C2HfTa2V (No. 6) / DFT-PBEsol / DOS within ~0.2 eV of EF: 0.646 states/eV per atom / directionally averaged bare plasma frequency: 3.440 eV / orientationally averaged ρλ figure of merit: 13.23 10⁻¹⁶ Ω m²
Sc5Te (No. 123) / DFT-PBEsol / computed energy gap: 0.00 eV
CoSi (No. 71) / DFT-HSE06 / wavenumber of the lowest-lying optical phonon at the Brillouin zone centre (negative if imaginary): 190.1 cm-1
AlN (No. 136), -1.5% uniaxial strain along [110] / DFT-r2SCAN / E_strain: 2.524 meV per atom / uniaxial normal stress (compression negative): -4.743 GPa
AgV3 (No. 65) / SevenNet-l3i5 (machine-learned potential) / compression modulus: 142 GPa
LaPtGe3 (I4mm), +3% uniaxial strain along [001] / r²SCAN+SOC / DOS within ~0.2 eV of EF: 0.248 states/eV per atom / E_strain: 6.262 meV per atom / uniaxial normal stress (compression negative): 3.315 GPa
BaCo2Ge2 (No. 139) / DFT-HSE06 (remark: without LO-TO splitting) / highest phonon wavenumber at q = 0 (without LO–TO splitting): 313 cm-1
SSeV (No. 156), on the lattice of HfSSe / rVV10 (remark: without LO-TO splitting) / highest phonon wavenumber at q = 0 (without LO–TO splitting): 311 cm-1
Ag2HgCl2Br2 (C2) / MACE-MPA-0 (machine-learned potential) / volume: 33.2 Å³ per atom
Al2As4BGa (No. 25) / DFT-PBEsol (remark: doubtful) / ε∞ (isotropic average): 11.73 / directionally averaged long-wavelength refractive index: 3.424
Be2F5Rb (No. 5), +4.5% shear strain between [010] and [100] / r²SCAN+D4 / computed direct band gap: 8.310 eV
PtRb2Se2 (No. 71), +1.2% biaxial strain in the (100) plane / DFT-PBEsol / computed energy gap: 0.92 eV
InSn (No. 221) / GW (G0W0 from PBEsol) / computed energy gap: 0.00 eV [measured: InSn (phase not stated): band gap 0 eV (a metal, no gap)]
S2Se2SnTi (No. 1) / r²SCAN+D3(BJ) / volume: 23.0 Å³ per atom
In5LaRh (No. 123) / DFT-PBEsol / resistivity ρ at 300 K: 12.9 micro-ohm cm
PbSnSSe (P2/m) / DFT-HSE06 / computed direct band gap: 0.151 eV
AlGaSe4Sr (No. 125) / PBEsol+D3(BJ) / heat of formation: -1.13 eV per atom
BGa2InP4 (No. 8) / GFN1-xTB (tight binding) / maximum zone-centre phonon frequency ω_max of the modelled cell: 591.0 cm-1
OP2Zr2 (No. 12), -2% biaxial strain in the (100) plane / PET-MAD-S 1.6 (machine-learned potential) / volume: 18.4 Å³ per atom
MgS2Sc2SeTe (No. 1) / DFT-r2SCAN / mass per unit volume: 3.063 g/cm³ / ⟨dNN⟩: 2.516 Å / unit-cell edge length a: 5.914 Å / b-axis lattice constant: 6.025 Å / c: 7.112 Å / mean distance between the scandium site and the 4 closest atoms: 2.564 Å
SiV5 (No. 65), at 1.5 GPa / HISS / DOS within ~0.2 eV of EF: 0.477 states/eV per atom
SrCuGe3 (I4mm) / DFT-r2SCAN / heat of formation: -0.34 eV per atom
NaCu2VSe4 (P-42m), on the lattice of AgCu2VSe4 / HISS+SOC (remark: without LO-TO splitting) / highest phonon wavenumber at q = 0 (without LO–TO splitting): 381 cm-1
ordered Ba0.5Ca0.5 (No. 123) / BLYP / product of resistivity and electron mean free path in the ab plane: 20.81 10⁻¹⁶ Ω m² / ρ × λ parallel to the c axis: 20.25 10⁻¹⁶ Ω m²
Ba3BeN2O (No. 123) / BLYP / computed energy gap: 0.70 eV
Al7Pd5 (No. 107) / DFT-PBEsol / volume: 16.4 Å³ per atom
Ga7PSb6 (I-4m2) / DFT-PBEsol / c44: 40.20 GPa / Poisson's ratio (Hill): 0.255 / empirically predicted hardness HV: 4.818 GPa / polycrystalline longitudinal sound velocity: 4.219 km s⁻¹ / polycrystalline transverse sound velocity: 2.420 km s⁻¹ / θD^el: 266.1 K
ordered Sc0.25In0.25Al0.5N (No. 12), at 2 GPa / DFT-PBEsol (remark: without LO-TO splitting) / highest phonon wavenumber at q = 0 (without LO–TO splitting): 659 cm-1
AlIn6P7 (No. 160) / mBEEF / computed energy gap: 1.38 eV
BMg3N3 (No. 176) / PET-OMat-S (machine-learned potential) / volume: 10.3 Å³ per atom [measured: BMg3N3 (P63/mmc): volume 12.46 Å³/atom (diffraction)]
AuSe2Y (No. 166) / DFT-PBEsol (remark: without LO-TO splitting) / highest phonon wavenumber at q = 0 (without LO–TO splitting): 259 cm-1
FrInS2 (C2/c) / DFT-r2SCAN / heat of formation: -1.13 eV per atom